| crystal | space group | system | functional | remark | result | lab value |
|---|---|---|---|---|---|---|
| ordered InP0.875Sb0.125 | Cm | - | HSE03 | - | theoretical minimum vertical band gap 0.268 eV | - |
| Ge4SSe2Te | Pm | biaxial ε∥ = -1%, (001) plane | rev-vdW-DF2 | - | first-shell Ge bond distance (max.) 2.843 Å; lattice strain perpendicular to the (001) planes 0.469 % | - |
| Al2As3Ga | Cmcm | - | PET-OMat-S (machine-learned potential) | - | cell volume per atom 22.7 A^3/atom | - |
| cubic InP | F-43m | - | GW (G₀W₀@PBE) | - | theoretical energy gap 1.18 eV | band gap = 1.42 eV |
| GaMn3 | Pm-3n | - | MACE-MPA-0 (machine-learned potential) | not the ground state; without LO-TO splitting | highest Γ-point phonon frequency 240 cm⁻¹ | - |
| MnFe7B4 | Cmm2 | - | vdW-DF-cx | - | D(E) averaged from about 0.4 eV below to about 0.4 eV above EF 0.926 states/eV per atom; spin polarisation in the vicinity of the Fermi level 3.00 %; maximum local spin moment 1.691 μ_B | - |
| tetragonal perovskite BaO3Ti | - | 2 GPa | DFT (PBEsol) | - | (V − V0)/V0 -1.484 % | - |
| F8SbTa | Cmmm | - | PET-MAD-S 1.6+D3(BJ) (machine-learned potential) | - | bulk modulus K 33 GPa | - |
| Co2NiRuSi8 | P2/m | - | DFT (r2SCAN) | doubtful: it includes the strain energy of another functional's geometry | ΔEf -0.37 eV per atom | - |
| soda niter (NNaO3) | - | 6 GPa | HSE06@PBE | - | theoretical energy gap 5.24 eV | - |
| Sn3SiSe8 | C2/m | - | DFT-LDA | - | ΔEf -0.19 eV per atom | - |
| AgAl | P-6m2 | biaxial ε∥ = -1%, (0001) plane | EAM (force field) | doubtful: it relaxed to a cell whose proportions differ from the given one's by over 8% | strain energy per atom 2.311 meV per atom; mean in-plane normal stress in the tension-positive convention -2.261 GPa | - |
| AgCuNi4Sn2 | R-3m | - | DFT (PBEsol) | - | theoretical energy gap 0.00 eV | - |
| ordered InTe0.5S0.5 | R-3m | - | PW91 | - | D(E) averaged from about 0.2 eV below to about 0.2 eV above EF 0.485 states/eV per atom; mean magnitude of the group velocity on the Fermi surface 7.254 10⁵ m/s | - |
| Ba2O6PTa | P4/mmm | - | SevenNet-0 (machine-learned potential) | doubtful: it relaxed to a cell whose proportions differ from the given one's by over 8% | frequency of the lowest Γ-point optical mode (negative values denote imaginary frequencies) -794.0 cm⁻¹ | - |
| wurtzite GaN | - | - | GW (G₀W₀@PBE) | - | theoretical energy gap 2.62 eV | band gap = 3.4 eV (wurtzite, optical) |
| ZnTe | F-43m | +1% biaxial strain in the (001) plane, other dimensions held | r2SCAN+D3(BJ) | - | strain energy per atom 1.440 meV per atom; mean in-plane normal stress in the tension-positive convention 1.127 GPa | - |
| C5Nb2Ta2W | R-3m | biaxial ε∥ = -1%, (0001) plane | DFT (r2SCAN) | doubtful: the k-mesh, or the interpolation on it, may be too coarse | D(E) averaged from about 0.2 eV below to about 0.2 eV above EF 0.355 states/eV per atom | - |
| AlSc2Ga3N6 | P3m1 | - | PET-MAD-S 1.6 (machine-learned potential) | - | cell volume per atom 9.8 A^3/atom | - |
| CePdSn | F-43m | - | MACE-MPA-0 (machine-learned potential) | - | bulk modulus K 77 GPa | - |
| GeIn2O7Si | C2/m | C2/m ordered phase, 0% dissimilar pairs | DFT (r2SCAN) | - | ΔE vs. Cm order 2.290 meV per atom | - |
| MoSSe | - | 2D slab | GFN1-xTB (tight binding) | - | frequency of the lowest Γ-point optical mode (negative values denote imaginary frequencies) 175.1 cm⁻¹ | - |
| LaNaO6Zr2 | I-42m | biaxial ε∥ = +2%, (001) plane | PBE0@PBE | - | theoretical minimum vertical band gap 6.248 eV | - |
| N2TaTi | P3m1 | - | DFT (PBE) | - | cell volume per atom 12.6 A^3/atom | - |
| C2ScTlZn | P-4m2 | 15 GPa | DFT (PBE) | - | (V − V0)/V0 -15.76 % | - |
| Ga6PSb5 | Cm | - | PET-OMAD-S (machine-learned potential) | - | shear modulus (VRH average) 28.03 GPa; E_Hill 71.23 GPa; νH 0.271; Vickers hardness (empirical model) 4.233 GPa; vL (polycrystal) 4.048 km/s; S-wave velocity of the polycrystalline material 2.270 km/s | - |
| Au2CaIn | Fm-3m | in the unit cell of YAu2In | DFT (r2SCAN) | - | theoretical energy gap 0.00 eV | - |
| Br3Cs2I3Pb2 | Pmm2 | - | DFT-LDA | doubtful: it includes the strain energy of another functional's geometry | ΔEf -1.39 eV per atom | - |
| BiKMg | P4/nmm | - | AM05 | without LO-TO splitting | highest Γ-point phonon frequency 253 cm⁻¹ | - |
| halite (ClNa) | - | in the unit cell of AgCl | GW (G₀W₀@PBEsol) | - | theoretical minimum vertical band gap 8.402 eV | unstrained ClNa (ClNa structure, Fm-3m): band gap = 8.6 eV |
| SeV | P6_3/mmc | - | PW91 | - | magnetic moment 0.99 μB per atom | - |
| Bi2GeTe4 | R3m | biaxial ε∥ = +3%, (0001) plane | rVV10 | - | strain energy per atom 11.23 meV per atom; mean in-plane normal stress in the tension-positive convention 1.701 GPa | - |